First-principles data

crystal & space group & case & lab value & functional & remark & result \\
\hline
Si2GeO6 & C2 & - & - & vdW-DF-C09 & - & calculated band gap E$_g$ 4.41 eV \\
anti-Ruddlesden-Popper Ca$_4$OP$_2$ & - & - & - & hybrid DFT (HSE06) & - & calculated band gap E$_g$ 2.08 eV \\
MoS$_4$W & - & isolated sheet, uniaxial strain of -2% parallel to the shortest primitive vector & - & DFT-PBEsol & - & calculated minimum direct band gap 1.846 eV \\
Al$_2$AsSb & P3m1 & - & - & DFT-PBE & doubtful & volume 26.8 Å^3/atom \\
MnN$_2$Ta & P$\bar{6}$m2 & - & - & DFT (r2SCAN) & not the ground state & magnetic moment 1.01 μB/atom \\
GdPt$_2$Si$_2$ & I4/mmm & - & - & r2SCAN+D3(BJ)-ATM & - & electronic DOS in a window of about ±0.2 eV centered on the Fermi energy 0.553 states/eV per atom; spin polarisation near the Fermi level -14.12 %; largest local magnetic moment (spin contribution) 7.071 μ_B \\
Cd$_4$HgTe$_5$ & R3m & - & - & PET-OMat-S (machine-learned potential) & - & formation energy per atom -0.40 eV/atom \\
Cd$_2$STe & P4/mmm & - & - & DFT-PBE & - & density 6.445 g/cm³; average nearest-neighbor distance ⟨d$_{NN}$⟩ 2.915 Å; lattice parameter a 4.122 Å; lattice parameter c 5.831 Å; Cd-site bond length averaged over the 6 nearest neighbours 2.915 Å \\
BaGa$_2$H$_2$ & P$\bar{3}$m1 & -3% uniaxial deformation along [0001] & - & PET-MAD-S 1.6 (machine-learned potential) & - & energy relative to the unstrained structure 2.708 meV atom⁻¹; uniaxial stress (tension positive) -1.675 GPa \\
As$_2$HfMg & I$\bar{4}$2d & - & - & DFT-PBE & - & volume 28.0 Å^3/atom \\
Mg$_6$S$_5$Se & P3m1 & -1% biaxial strain parallel to (10$\bar{1}$0) & - & SevenNet-0 (machine-learned potential) & - & volume 23.5 Å^3/atom \\
Ba$_2$O$_6$SnTi & P4/mmm & +3% uniaxial deformation along [100] & - & DFT-PBEsol & - & lattice parameter c 4.041 Å; density 6.558 g/cm³; average nearest-neighbor distance ⟨d$_{NN}$⟩ 2.174 Å; d$_{min}$(Ba–first shell) 2.851 Å; first-shell Ba bond distance (max.) 2.952 Å; mean transverse normal strain -0.654 % \\
H2PbFe2As2O10 & C2/m & spins ferromagnetic & - & DFT (LDA) & - & largest local magnetic moment (spin contribution) 4.169 μ_B \\
rutile GeO$_2$ & - & - & volume = 9.23 Å³/atom (diffraction) & DFT (LDA) & - & volume 9.2 Å^3/atom \\
NbP$_2$Ta & P3m1 & - & - & DFT (r2SCAN) & - & formation energy per atom -0.22 eV/atom \\
NbS$_2$Se$_2$Sn & P3m1 & - & - & DFT (LDA) & - & electronic DOS in a window of about ±0.2 eV centered on the Fermi energy 0.421 states/eV per atom \\
BrClLi$_2$ & R$\bar{3}$m & - & - & DFT-PBEsol & - & bulk modulus K 31 GPa \\
D019 Al$_3$Y & - & -1.2% biaxial strain parallel to (0001) & - & DFT (LDA) & - & volume 18.3 Å^3/atom \\
Hf3SSe5 & R3 & +0.5% biaxial strain in the (0001) plane & - & r2SCAN+D3(BJ) & doubtful & hole effective mass (harmonic mean over directions) 0.606 m_e \\
β-Ge$_2$Mo & I4/mmm & at p = 3 GPa & Ge2Mo (β, I4/mmm) at ambient pressure: a = 3.313, c = 8.195 Å (X-ray diffraction); Ge2Mo (β, MoSi2 type, I4/mmm) at ambient pressure: density = 8.91 g/cm³ (calculated from X-ray cell) & DFT-PBEsol & - & lattice parameter a 3.279 Å; lattice parameter c 8.147 Å; density 9.145 g/cm³; average nearest-neighbor distance ⟨d$_{NN}$⟩ 2.656 Å; Mo-site bond length averaged over the 10 nearest neighbours 2.686 Å \\
HfN$_4$Si$_2$ & Pm & - & - & DFT-PBE & - & volume 12.4 Å^3/atom \\
B20 MnSi & P213 & -1.5% biaxial strain in the (001) plane & unstrained MnSi (P213): volume = 11.82 Å³/atom (diffraction) & DFT-PBE & - & volume 11.4 Å^3/atom \\
Co$_2$NiPt & Pmmm & with the lattice vectors of Co$_2$PtPd & - & DFT-PBEsol & - & electronic DOS in a window of about ±0.2 eV centered on the Fermi energy 1.249 states/eV per atom; average Fermi velocity 2.592 10⁵ m/s; spin polarisation near the Fermi level -73.88 %; largest local magnetic moment (spin contribution) 1.863 μ_B; unscreened plasma energy averaged over polarisation directions 5.793 eV; directionally averaged resistivity–mean free path product 7.169 10⁻¹⁶ Ω m² \\
S$_2$SeZn$_3$ & P3m1 & +1.2% biaxial strain parallel to (0001) & - & DFT-PBEsol & - & low-frequency dielectric constant 9.8 \\
O$_5$Ta$_2$ & Cmmm & - & - & DFT (r2SCAN) & doubtful & conduction-band effective mass 0.43 m_e \\
InAlPAs & Pmm2 & -2% uniaxial strain along [100] & - & hybrid DFT (HSE06) & - & calculated band gap E$_g$ 1.65 eV \\
Ga4Al2P5As & Cm & -1% biaxial strain in the (001) plane & - & DFT-PBEsol & - & first-shell Al bond distance (max.) 2.417 Å; strain perpendicular to the (001) plane 0.765 % \\
GeN$_4$Si$_2$ & Pm & +1.6% uniaxial deformation along [100] & - & DFT-PBE & - & calculated minimum direct band gap 3.792 eV \\
GeSi & R$\bar{3}$m & +3% uniaxial deformation along [11$\bar{2}$0] & - & GFN1-xTB (tight binding) & - & volume 23.3 Å^3/atom \\
CrVAs2Cl2 & P-6m2 & on the lattice of CrTaAs2Cl2 & - & rev-vdW-DF2 & - & electronic DOS in a window of about ±0.4 eV centered on the Fermi energy 0.574 states/eV per atom; spin polarisation near the Fermi level 27.96 %; largest local magnetic moment (spin contribution) 0.740 μ_B \\
O$_3$Pr$_2$ & P6/mmm & - & - & MACE-MPA-0 (machine-learned potential) & - & energy relative to the P$\bar{3}$m1 phase 164.7 meV atom⁻¹ \\
Cu$_4$MnNi$_3$O$_8$ & R$\bar{3}$m & - & - & DFT (r2SCAN) & - & magnetic moment 0.44 μB/atom \\